{"compound": "wurtzite SnC", "space_group": "P63mc", "system": "(11-20) surface, 10.7 Å film, hydrogen-capped", "method": "PBE", "computed band gap [eV]": 2.0}
{"compound": "Ti2TaMoC4", "space_group": "Cm", "method": "LAK", "computed band gap [eV]": 0.0}
{"compound": "(11-20)-oriented wurtzite BP surface", "system": "4.8 Å thick", "experiment": "bulk BP (zinc blende, F-43m): band gap = 2.0 eV", "method": "HSE06@PBE", "computed band gap [eV]": 1.0}
{"compound": "(1 1 0)-oriented rock-salt LiCl surface", "system": "19.7 Å thick", "experiment": "bulk LiCl (NaCl structure, Fm-3m): band gap = 9.5 eV (approximate value)", "method": "LAK", "computed band gap [eV]": 5.8}
{"compound": "(1 1 0)-oriented B1 CaO surface", "system": "6.8 Å thick", "experiment": "bulk CaO (Fm-3m): band gap = 7.0 eV", "method": "PBE0@PBE", "computed band gap [eV]": 4.4}
{"compound": "InGaSe2", "system": "sheet", "method": "HSE06", "computed band gap [eV]": 2.1}
{"compound": "Zr2SnGeSi2N8", "space_group": "Pm", "method": "HSE06@PBE", "computed band gap [eV]": 3.1}
{"compound": "ordered Sn0.0625Si0.25Ge0.6875", "space_group": "Pm", "method": "r2SCAN+rVV10", "computed band gap [eV]": 0.2}
{"compound": "(1 1 0)-oriented Ca4ZnO5 surface", "space_group": "I4/m", "system": "15.9 Å thick", "method": "RPBE", "remark": "doubtful", "computed band gap [eV]": 2.8}
{"compound": "moganite (SiO2)", "system": "(0 0 1) slab, 10.3 Å thick", "experiment": "bulk SiO2 (amorphous, fused silica): band gap = 9.0 eV (298 K)", "method": "HSE06@PBE", "computed band gap [eV]": 4.0}
{"compound": "PtNi3Al4", "space_group": "Cmmm", "method": "PBE", "computed band gap [eV]": 0.0}
{"compound": "(1 0 0)-oriented ordered PdGe0.5Si0.5 surface", "space_group": "P21", "system": "4.9 Å thick", "method": "PW91", "computed band gap [eV]": 0.0}
{"compound": "Sr2ZrTiO6", "space_group": "Fm-3m", "method": "LDA", "computed band gap [eV]": 2.2}
{"compound": "Ru2CoSn", "space_group": "Fm-3m", "method": "PBE", "computed band gap [eV]": 0.0}
{"compound": "BaSrCuWO6", "space_group": "I-4", "method": "TPSS", "remark": "doubtful: so small a gap may close between the k-points", "computed band gap [eV]": 0.1}
{"compound": "RbKTc2O8", "space_group": "I-4", "method": "HSEsol", "computed band gap [eV]": 4.8}